Formula  Symmetry  System  measured  Method  Remark  Result
rhombohedral SnIn<sub>2</sub>SrO<sub>6</sub>  R3  substitutional barium impurity at the strontium site, 1 in 4  -  B1WC  -  calculated maximum gap around the Fermi energy 2.610 eV; calculated highest occupied to lowest unoccupied eigenvalue gap 2.610 eV
trigonal Pd<sub>6</sub>La<sub>2</sub>B  P-3m1  -  -  DFT-HSE06  doubtful: it includes the strain energy of another functional's geometry  enthalpy of formation -0.9 eV per atom
orthorhombic Co<sub>5</sub>MnV<sub>2</sub>Ta<sub>4</sub>  Amm2  -  -  DFT-PBEsol  -  total magnetic moment per atom 0.1 μ_B/atom
rhombohedral AuCs<sub>5</sub>As<sub>2</sub> (11-20)  R-3m  15.3 Å film  -  AM05  -  calculated bandgap 0.3 eV
Ge5SSe3Te  R3m  (11-20) surface, 5.9 Å film  -  DFT-HSE06  -  average nearest-neighbor distance 2.444 angstrom; slab thickness d between the centres of the outermost atoms 4.150 angstrom; shortest nearest-neighbor distance 2.188 angstrom
tetragonal TaKN<sub>2</sub> (110)  I-42d  4.1 Å film  bulk TaKN2 (Pbca): band gap = 2.5 eV (powder, diffuse reflectance)  r²SCAN+rVV10  -  calculated min. direct gap 1.312 eV
hexagonal Pt<sub>3</sub>Mn (0001)  P6<sub>3</sub>/mmc  4.5 Å film  -  DFT-PBEsol  -  average DOS within approximately ±0.2 eV of the Fermi level 1.214 states/eV per atom; largest local magnetic moment (spin contribution) 3.868 μ_B
Sc4CNO2  I4/mmm  neutral Sc vacancy (next to 2 C, 2 N and 2 O), 40-atom cell  -  DFT (LDA)  -  average DOS within approximately ±0.4 eV of the Fermi level 0.182 states/eV per atom
rhombohedral In<sub>3</sub>Au<sub>4</sub>SbO<sub>8</sub>  R-3m  -  -  r²SCAN-L  doubtful: it includes the strain energy of another functional's geometry  E<sub>mix</sub> (ref. AuInO<sub>2</sub> and AuSbO<sub>2</sub>, both R-3m) -17.13 meV atom⁻¹
La2Cs2SeSTe2  Pm  -  -  MN15  -  calculated bandgap 3.2 eV
tetragonal CuPt<sub>2</sub>Mo  P4/mmm  -  -  DFT-PBEsol  -  volume 14 Å^3/atom
monoclinic K<sub>4</sub>HClBr<sub>2</sub>  P2/m  substitutional selenium impurity at the chlorine site, 1 in 4  -  HISS  doubtful: differences from other cells or methods may come from unequal k-meshes, smearings or other settings  largest local magnetic moment (spin contribution) 0.811 μ_B
Pd5Ag3  Fmmm  -  -  DFT-PBEsol  -  calculated bandgap 0.0 eV
tetragonal ZnRhIrTa  I-4m2  neutral tantalum vacancy, 32-atom cell  -  DFT-HSE06  -  average DOS within approximately ±0.4 eV of the Fermi level 0.318 states/eV per atom
rhombohedral Ga<sub>5</sub>N<sub>2</sub>PAs<sub>2</sub>  R3m  substitutional tellurium impurity at the arsenic site (site 2 of 2), 1 in 8  -  DFT-HSE06  -  calculated highest occupied to lowest unoccupied eigenvalue gap 0.000 eV
tetragonal CrTiN  P4/nmm  -  -  DFT-PBEsol  -  a-axis lattice constant 2.940 angstrom; c 7.019 angstrom; mass per unit volume 6.234 g/cm3; average nearest-neighbor distance 1.986 angstrom; shortest nearest-neighbor distance 1.940 angstrom
monoclinic MoO<sub>3</sub>  Cc  -  MoO3 (Pnma): volume = 12.69 Å³/atom (diffraction)  CHGNet 0.3.0 (machine-learned potential)  doubtful  volume 15 Å^3/atom
orthorhombic Pd<sub>2</sub>Mg (001)  Pnma  4.1 Å film  -  r²SCAN+SOC  -  surface energy 1.5 J/m^2
CuInSnS4  Imma  Te substituting for S (next to 1 Cu, 2 In and 1 Sn), 1 in 16  undoped CuInSnS4 (alloy, Fd-3m): band gap = 1.58 eV (80 K, photoluminescence)  DD-r²SCANH  -  calculated maximum gap around the Fermi energy 0.819 eV; calculated highest occupied to lowest unoccupied eigenvalue gap 0.819 eV
monoclinic CoFeSb<sub>4</sub>  P2/m  -  -  DFT-PBEsol  -  average DOS within approximately ±0.4 eV of the Fermi level 0.592 states/eV per atom; near-E<sub>F</sub> spin polarization -6.33 %; largest local magnetic moment (spin contribution) 0.567 μ_B
rhombohedral AgCa<sub>2</sub>O<sub>6</sub>At  R3  -  -  DFT-HSE06  -  calculated maximum gap around the Fermi energy 3.024 eV; calculated highest occupied to lowest unoccupied eigenvalue gap 0.445 eV
tetragonal CuIrRu (110)  P4/nmm  7.6 Å film  -  r²SCAN+D3(BJ)-ATM  -  calculated bandgap 0.0 eV
orthorhombic Cu<sub>3</sub>PSe<sub>4</sub>  Pmn2<sub>1</sub>  substitutional silicon impurity at the phosphorus site, 1 in 4  -  r²SCAN+rVV10  -  substitutional energy -1.3 eV
As<sub>2</sub>Te<sub>3</sub>  -  nanosheet  -  DFT-r2SCAN  -  calculated maximum gap around the Fermi energy 0.716 eV; calculated highest occupied to lowest unoccupied eigenvalue gap 0.716 eV